First-principles data

formula & space group & case & method & formation energy [eV per atom] & measured \\
\hline
RbTlO2 & R-3m & - & DFT (r2SCAN) & -1.12 & - \\
V₃CoB₂ & Amm2 & - & DFT (r2SCAN) & -0.59 & - \\
KCu2GeTe4 & I-42m & - & DFT (r2SCAN) & -0.24 & - \\
monoclinic MgWO₄ & - & - & r2SCAN+U & -2.60 & formation enthalpy -366.3 kcal/mol (298 K) \\
Rb2LiCrBr6 & P-3m1 & - & r2SCAN+rVV10 & -1.61 & - \\
KLu₃O₅ & Cmcm & - & DFT (PBE) & -3.08 & - \\
FeRuF6 & P-1 & - & PBE+U & -2.29 & - \\
FeP₂O₇ & C2 & - & r2SCAN+U & -2.04 & - \\
K₂AgVSe₄ & Fddd & - & DFT (PBE) & -0.87 & - \\
UPtGe & Pnma & - & DFT (r2SCAN) & -0.86 & - \\
CaMgO₂ & P2₁/m & spin-unpolarized & r2SCAN+U & -3.08 & - \\
TcBr₃ & P6₃/mcm & - & r2SCAN+rVV10 & -0.49 & - \\
AuAsTe & Pca2₁ & - & r2SCAN+D4 & -0.03 & - \\
La₃TeS₂Br₃ & P2₁/m & - & r2SCAN+D4 & -2.31 & - \\
chalcostibite CuSbS2 & Pnma & - & hybrid DFT (HSE06) & -0.32 & formation enthalpy -127 kJ/mol (at 298 K, by electromotive force measurements) \\
HfONH & Pnma & - & DFT (r2SCAN) & -2.03 & - \\
Li2FeI4 & P-42m & - & DFT (r2SCAN) & -0.92 & - \\
CsAlS2 & P-43m & - & DFT (r2SCAN) & -1.39 & - \\
KAcF₄ & P4/mmm & - & DFT (r2SCAN) & -4.03 & - \\
NaSc2InS4 & P2/m & - & r2SCAN+rVV10 & -1.75 & - \\
La2MgIrO6 & P21/c & - & DFT (r2SCAN) & -2.78 & - \\
Ac2NiCoO6 & P4/mmm & - & DFT (r2SCAN) & -2.51 & - \\
Li₂CaGe & F-43m & - & DFT (r2SCAN) & -0.43 & - \\
BC₄N & P3m1 & - & r2SCANh & -0.27 & - \\